First-principles data

Within DFT-r2SCAN, Al₃Te₄ (#12) is found to have a formation enthalpy of -0.38 eV per atom. Within PET-OMat-S (machine-learned potential), Co₂IrNb (#225) (remark: without LO-TO splitting) is found to have a highest Γ-point phonon frequency of 146 cm^-1. Within DFT-PBEsol, GeNi₂S₄ (#227) (+3% biaxial strain in the (001) plane) is found to have a near-Fermi-level density of states (DOS, window half-width ≈ 0.4 eV) of 0.650 states/eV per atom and a mean biaxial stress (tension positive) of 2.072 GPa. Within rev-vdW-DF2, CuZrF6 (R-3) is found to have a magnetization M of 0.12 μB/atom. Within GLLB-SC, As₆Ge₃Mg₄P₂Si (#1) (+1.5% uniaxial strain along [001]) is found to have a direction-averaged hole mass mh (harmonic mean) of 0.273 m0. Within DFT-HSE06, AlCMnNi₂ (#123) is found to have a volume of 11.2 Å³ per atom. Within r²SCAN+D3(BJ), F₂O₆P₂Zr (#164) is found to have a formation enthalpy of -3.01 eV per atom. beta-NaFeO2-type zinc germanium dinitride was studied in DFT-PBEsol, where its volume equals 11.3 Å³ per atom. Measurements on ZnGeN2 (Pna21) find a volume of 11.40 Å³/atom (diffraction). Within DFT-r2SCAN, Zr5TiGa2C2 (Amm2) is found to have a Debye temperature from elastic wave velocities of 485.6 K. Within DFT-PBEsol, HNZr (#129) is found to have an energy relative to the F4̄3m ordering of 175.2 meV atom⁻¹. Within DFT-PBEsol, Co₄Ge₆Hf (#121) (-0.5% uniaxial strain along [110]) is found to have a near-Fermi-level density of states (DOS, window half-width ≈ 0.4 eV) of 0.525 states/eV per atom, a strain energy per atom of 0.125 meV atom⁻¹ and an axial stress under uniaxial loading (tensile positive) of -0.478 GPa. F₆NaRb₂Zn (#225) was studied in MS0, where its volume equals 15.1 Å³ per atom.